Computed values

| Formula | Space group | System | Functional | Remark | Result | lab value |
|---|---|---|---|---|---|---|
| Pd5SbTi | No. 123 | - | SG4 | - | density of electronic states g(E) within roughly 0.2 eV on either side of the Fermi level 0.587 states/eV per atom | - |
| Ba2HgO2Br2 | C2/m | - | r²SCAN | - | calculated min. direct gap 4.265 eV | - |
| Heusler Fe2GeMn | - | - | r²SCAN | - | density of electronic states g(E) within roughly 0.2 eV on either side of the Fermi level 1.191 states/eV per atom; average electron speed at the Fermi level 2.397 10⁵ m/s; spin polarisation of the electronic states near the Fermi level -41.97 %; largest single-site spin moment (m_max) 2.603 μ_B | - |
| BeCd2MgTe4 | No. 111 | biaxially strained by -1.6% in the (001) plane | r²SCAN | - | energy difference ΔE with respect to the unstrained lattice 2.657 meV/atom; average of the two in-plane principal stresses (tension taken as positive) -0.863 GPa | - |
| Heusler GaNi2Ta | - | - | PET-OMat-S (machine-learned potential) | - | cell volume per atom 13.3 A^3/atom | volume = 13.05 Å³/atom (diffraction) |
| ZnLa2VO6 | R-3 | - | GGA-PBEsol | - | softest optical mode frequency at q = 0 (negative if unstable) 22.26 cm-1 | - |
| Ba2GeI6 | No. 166 | - | DSH | doubtful: the k-mesh, or the interpolation on it, may be too coarse | calculated min. direct gap 3.890 eV | - |
| LiNbO3-type zinc metatitanate | No. 161 | uniaxially strained by -0.8% along [1-100] | DD-RSH-CAM | - | calculated min. direct gap 5.890 eV | unstrained ZnTiO3 (R-3): band gap = 3.1 eV |
| tantalum | No. 229 | uniaxially strained by -1.2% along [111] | GGA-PBEsol | - | phonon-limited in-plane resistivity ρ_ab at room temperature 12.64 μΩ·cm; c-axis resistivity due to electron-phonon scattering at room temperature 12.53 μΩ·cm; electron-phonon coupling strength λ 0.958; mean free path of electrons at room temperature 3.633 nm | unstrained Ta (Im-3m): resistivity = 12.45 μΩ cm (293 K), resistivity = 13.1 μΩ cm (293 K), electron–phonon coupling constant = 0.69 (empirical, from tunnelling, Tc and specific heat) |
| AgPS | No. 62 | at 3 gigapascals | GGA-PBEsol | - | softest optical mode frequency at q = 0 (negative if unstable) -39.73 cm-1 | - |
| LaLuMgO6Si | No. 146 | - | WC | - | calculated min. direct gap 5.039 eV | - |
| discandium carbide | No. 166 | - | MS2 | - | calculated energy gap 0.00 eV | - |
| SrCa2S3 | P-3m1 | - | DFT-LDA | - | hole conductivity effective mass (directional harmonic mean) 0.466 m_0; polycrystalline shear modulus in the Voigt-Reuss-Hill approximation 41.62 GPa; polycrystalline Young's modulus (Hill) 102.8 GPa; elastic stiffness constant C11 116.0 GPa; elastic stiffness constant C12 33.39 GPa | - |
| LiZrPtIn | F-43m | +2% biaxial strain in the (001) plane | DD-PBE0 | - | calculated min. direct gap 1.704 eV | - |
| IrRh5 | No. 123 | - | GGA-PBEsol | - | density of electronic states g(E) within roughly 0.2 eV on either side of the Fermi level 1.202 states/eV per atom; unscreened plasma energy averaged over polarisation directions 9.295 eV; bare in-plane plasma frequency ω_p,ab 9.496 eV; Drude plasma energy ħω_p along the c axis 8.878 eV; orientation-averaged ρλ product 3.658 10⁻¹⁶ Ω m²; in-plane ρ_0 × λ (⊥ c) 3.492 10⁻¹⁶ Ω m² | - |
| CdMg2N2 | No. 139 | - | revTPSS | - | calculated energy gap 0.00 eV | - |
| AlC4Ca2 | No. 139 | - | HSE | - | density of electronic states g(E) within roughly 0.2 eV on either side of the Fermi level 0.422 states/eV per atom | - |
| zinc aluminum selenide | No. 111 | +1.5% strain along [110], no Poisson relaxation | r²SCAN | - | calculated min. direct gap 2.525 eV | unstrained ZnAl2Se4 (I-4): band gap = 3.68 eV (single crystal, 10 K, direct, from A exciton series limit, E\|\|c, excitonic reflection spectra) |
| Ca2I6Sr | No. 189 | - | GGA-PBEsol | - | softest optical mode frequency at q = 0 (negative if unstable) -67.12 cm-1; relative permittivity ε_r (electronic contribution, averaged over directions) 5.131; directionally averaged long-wavelength refractive index 2.265; extraordinary minus ordinary refractive index -0.002 | - |
| CuOTeY | No. 129 | at 5 gigapascals | AM05 | - | calculated energy gap 1.38 eV | - |
| CaMg3Se4 | No. 8 | at 2 gigapascals | HSE | - | cell volume per atom 25.4 A^3/atom | - |
| Au2CaIn2 | No. 139 | - | PET-OMat-S (machine-learned potential) | - | cell volume per atom 24.4 A^3/atom | - |
| Al2NP | No. 31 | biaxially strained by -1% in the (001) plane | GGA-PBEsol | - | softest optical mode frequency at q = 0 (negative if unstable) 79.76 cm-1; mean κ_lat (T = 300 K) 29.17 W/(m·K); direction-averaged lattice contribution to the thermal conductivity at room temperature with every element isotopically pure 29.17 W/(m·K) | - |
| Se2Te2VW | No. 156 | - | PBEsol+DMFT | - | largest local d moment surviving at long times in the paramagnet 0.703 μ_B; maximum equal-time d-shell moment 1.956 μ_B; mass enhancement m*/m 1.684 | - |
| F2OSeY2 | No. 99 | - | GGA-PBEsol | - | cell volume per atom 15.6 A^3/atom | - |
| Ag2IrTi | No. 123 | - | GGA-PBEsol | - | bulk modulus K 178 GPa | - |
| BGa5P6 | No. 25 | - | r²SCAN | without LO-TO splitting | top zone-centre optical mode 663 cm-1 | - |
| Au2CdS3SnTe | No. 8 | - | PET-MAD-S 1.6 (machine-learned potential) | without LO-TO splitting | top zone-centre optical mode 340 cm-1 | - |
| CuInN2Ti4 | No. 187 | - | GGA-PBEsol | - | bulk modulus K 159 GPa | - |
| AsCd2Sb3SiSn | No. 1 | - | GGA-PBEsol | - | polycrystalline shear modulus in the Voigt-Reuss-Hill approximation 21.66 GPa; polycrystalline Young's modulus (Hill) 56.64 GPa; highest zone-center phonon frequency of the computed cell 343.4 cm-1; E_mix (ref. Cd2Sn2AsSb3 and Cd2Si2AsSb3, both C2) 2.428 meV/atom; Hill-averaged Poisson ratio 0.308; speed of sound (longitudinal, polycrystalline) 3.745 km s⁻¹ | - |
| Cd2MgTe3 | No. 9 | - | r²SCAN | without LO-TO splitting | top zone-centre optical mode 254 cm-1 | - |
| KNa2O4V | No. 121 | at 7.5 gigapascals | vdW-DF3-opt2 | - | softest optical mode frequency at q = 0 (negative if unstable) 142.9 cm-1 | - |